First-principles data

trigonal SnGe5 (space group P3m1), neutral H interstitial, cell size N_atoms = 24 | r²SCAN (remark: doubtful) | density of states N(E) averaged over approximately E_F ± 0.4 eV: 0.138 states/eV per atom
rhombohedral ScAlN2 (space group R-3m), (11-20) surface, 4.5 Å thick film | PET-MAD-S 1.6 (machine-learned potential) | γ_surf: 3.3 J/m2
rhombohedral NaLiClBr (space group R3m), neutral missing Li atom, cell size N_atoms = 28 | GGA-PBE | theoretical largest energy gap near the Fermi level: 4.562 eV | theoretical HOMO-LUMO energy gap ΔE_HL: 0.000 eV
orthorhombic Ga2AlNP2 (space group Imm2), neutral P interstitial, 30-atom supercell, referenced to the pure elements | GGA-PBEsol | E_f: 0.7 eV
monoclinic Cd6Te3SSe2 (space group Cm) | r²SCAN | average nearest-neighbor distance around S (CN = 4): 2.587 Å | average nearest-neighbor distance around Te (CN = 4): 2.820 Å
orthorhombic VOTe (space group Cmmm), (100) surface, 6.4 Å thick film | GGA-PBE | WF: 5.1 eV
rhombohedral Cs6OCl4 (space group R-3c) | GGA-PBEsol | lattice parameter along the a axis: 13.13 Å | length of lattice vector c: 16.52 Å | mass per unit volume: 3.861 g cm⁻³ | average distance from each atom to its closest neighbor: 3.052 Å | average nearest-neighbor distance around Cl (CN = 6): 3.496 Å; vs expt.: a = 13.247, c = 16.58 Å (diffraction)
tetragonal SnSi5 (space group I-4m2) | MS2 | theoretical largest energy gap near the Fermi level: 0.682 eV | theoretical HOMO-LUMO energy gap ΔE_HL: 0.682 eV
Al3AsSb2 (space group P3m1), Sn substituting for Sb (site 3 of 4), 1 in 12 | GGA-PBE | theoretical HOMO-LUMO energy gap ΔE_HL: 0.000 eV
tetragonal Ba2CaPbTi4O12 (space group I4/mmm) | MACE-MPA-0 (machine-learned potential) | ΔH_f: -3.0 eV atom⁻¹
orthorhombic InGaAlAs3 (space group Imm2), neutral missing As atom (next to 2 Al and 2 Ga), cell size N_atoms = 30 | GGA-PBEsol | mean outward NN displacement Δr around the defect: -0.203 Å | greatest distance moved by any host atom: 0.579 Å
tetragonal Si3C2Ge (space group I-4m2), (100) surface, 6.5 Å thick film | GGA-PBEsol | density of states N(E) averaged over approximately E_F ± 0.2 eV: 0.197 states/eV per atom
hcp silver | SCC-DFTB (tight binding) | theoretical E_g: 0.0 eV; vs expt.: Ag (Fm-3m): band gap 0 eV (a metal, no gap)
diamond-cubic Ge (space group Fd-3m), (111) surface, 13.0 Å film, hydrogen-capped | LDA | distance between the slab's top and bottom atomic planes, not counting H: 10.46 Å | closest contact distance among atoms other than hydrogen: 2.426 Å
Ag6InSn (space group P4/mmm), Hg substituting for In, 1 in 4 | GGA-PBE (remark: doubtful: it includes the strain energy of another functional's geometry) | substitution energy E_sub: 0.3 eV
orthorhombic NbW3Se8 (space group Pmm2) | r2SCAN+rVV10 | density of states N(E) averaged over approximately E_F ± 0.4 eV: 0.261 states/eV per atom
orthorhombic CdZnSeTe (space group Pmm2) | HSE | theoretical largest energy gap near the Fermi level: 1.413 eV | theoretical HOMO-LUMO energy gap ΔE_HL: 1.413 eV
In2Ga2SeSTe2, sheet | HSE06@PBE (remark: doubtful) | ionization potential (IP): 5.8 eV
TaReS2Te2 (space group Imm2), (110) surface, 5.1 Å film | GGA-PBEsol | WF: 4.8 eV
monoclinic Sc3Ga2AlN6 (space group Cm), neutral missing Ga atom (site 2 of 2), cell size N_atoms = 36 | rev-vdW-DF2 | max. atomic spin moment m_s: 0.449 Bohr magnetons
zinc-blende GaP (space group F-43m), (110) surface, 11.7 Å film | PBEsol+D3(BJ) | theoretical E_g: 1.2 eV; vs expt.: bulk GaP (zinc blende, F-43m): band gap 2.26 eV (indirect)
2H-aluminum phosphide, (10-10) surface, 10.1 Å thick film | MS2 (remark: doubtful: it includes the strain energy of another functional's geometry) | γ_surf: 0.9 J/m2
B2 AlRh (space group Pm-3m), Mn substituting for Al, 1 in 16 | GGA-PBE | lattice parameter along the a axis: 3.005 Å | average nearest-neighbor distance at the 8-coordinate dopant site: 2.634 Å | relative variation of the volume per atom: 0.304 %
orthorhombic magnesium silicon nitride, (010) surface, 13.0 Å thick film | optB88-vdW (remark: doubtful: it includes the strain energy of another functional's geometry) | γ_surf: 2.3 J/m2